DFT results

## BaSnO₂ (P4mm, No. 99)
DFT (r2SCAN) results
average volume per atom: 18.6 Å³ per atom

## EuTiO3 (I4/mcm), +2.4% biaxial strain in the (001) plane
DFT (LDA) results
average volume per atom: 11.6 Å³ per atom
experimental value: unstrained EuTiO3 (Pm-3m): volume = 11.91 Å³/atom (diffraction)

## MoN (P63/mmc), +2% biaxial strain in the (0001) plane
DFT (PBEsol) results
average volume per atom: 10.1 Å³ per atom
experimental value: unstrained MoN (P63mc): volume = 10.01 Å³/atom (diffraction)

## NaBiF₂I₂ (P4mm, No. 99)
PBE+D3 results
average volume per atom: 25.1 Å³ per atom

## Si9C (Imm2)
DFT (PBEsol) results
average volume per atom: 17.7 Å³ per atom

## FeCo₃ (Pmmm, No. 47)
WC results
average volume per atom: 10.7 Å³ per atom

## cubic perovskite KPbBr₃
DFT (r2SCAN) results
average volume per atom: 41.5 Å³ per atom

## half-Heusler YNiBi, -1.5% (001) biaxial strain
PET-OMAD-S (machine-learned potential) results
average volume per atom: 21.3 Å³ per atom